Computed values

HfWTi2O8 (space group Cmmm) by BLYP (remark: doubtful: it includes the strain energy of another functional's geometry) => formation energy per atom -2.98 eV per atom
monoclinic CoAl (cobalt aluminide) (space group C2/m, no. 12), biaxial ε∥ = -1%, (010) plane by PBE => longest Co bond length in the first coordination shell 3.005 Å, lattice strain perpendicular to the (010) planes 0.726 %
orthorhombic Br1 N1 Zn2 (space group Pnma, no. 62), biaxial ε∥ = +1.2%, (100) plane by PBE => longest N bond length in the first coordination shell 1.952 Å, lattice strain perpendicular to the (100) planes -0.911 %
Cr2SbTe (space group P-6m2), +2.4% biaxial strain in the (0001) plane by HSE06 => maximum local spin moment 3.792 μB
trigonal S (sulfur) (space group P3221, no. 154), at a pressure of 1 GPa by HSE06 => computed electronic band gap 2.59 eV [experimental value: S (Fddd) at ambient pressure: band gap 2.65 eV (298 K)]
hexagonal ScN (scandium nitride) (space group P63/mmc, no. 194) by WC (remark: doubtful) => GH 130.9 GPa, Hill Young's modulus EH 322.3 GPa, Poisson's ratio (Voigt–Reuss–Hill average) 0.231, vL (polycrystal) 9.376 km s⁻¹, transverse acoustic velocity vT in polycrystalline form 5.546 km s⁻¹, Debye temperature (elastic) 810.3 K [experimental value: ScN (Fm-3m): Debye temperature 721 K]
In2SeS (space group P-6m2) by PBE+D3(BJ) => harmonic mean of the directional hole effective masses 0.180 m0
ZrSiO4 (space group P21), on the lattice of GeSiO4 by PBE => mean nearest-neighbour distance 1.740 Å, average Zr-site bond length (4 nearest neighbors) 1.971 Å
cubic Ba1 Cl1 F1 (space group F-43m, no. 216) by LDA => atomic volume 25.5 Å³/atom [experimental value: Ba1 Cl1 F1 (P4/nmm): volume 23.56 Å³/atom (diffraction)]
monoclinic Br8 Cd1 Li3 Na3 (space group C2/m, no. 12), biaxial ε∥ = +1.5%, (100) plane by PBEsol => average electron effective mass 0.38 m0
monoclinic Lu1 Sc1 Se8 Ta2 (space group Cm, no. 8) by PBE => average electron effective mass 0.51 m0
orthorhombic Al2 In1 N3 (space group Cmc21, no. 36) by PBE => GH 95.47 GPa, Hill Young's modulus EH 240.9 GPa, Poisson's ratio (Voigt–Reuss–Hill average) 0.262, empirically predicted hardness HV 14.41 GPa, vL (polycrystal) 7.854 km s⁻¹
tetragonal Al2 Ba1 O6 Zr1 (space group I-42m, no. 121) by r2SCAN => computed electronic band gap 3.42 eV
monoclinic Ge1 S1 Se2 Te1 Zn3 (space group Pm, no. 6) by PBE0 => computed electronic band gap 2.15 eV
hexagonal Hg2 La1 (space group P6/mmm, no. 191), in the LaGa2 lattice by r2SCAN => density of states N(E) averaged over approximately EF ± 0.2 eV 1.102 states/eV per atom, average Fermi velocity 3.890 10⁵ m/s
chalcopyrite magnesium silicon nitride by PBEsol => total-energy difference E − E_Pna21 28.56 meV per atom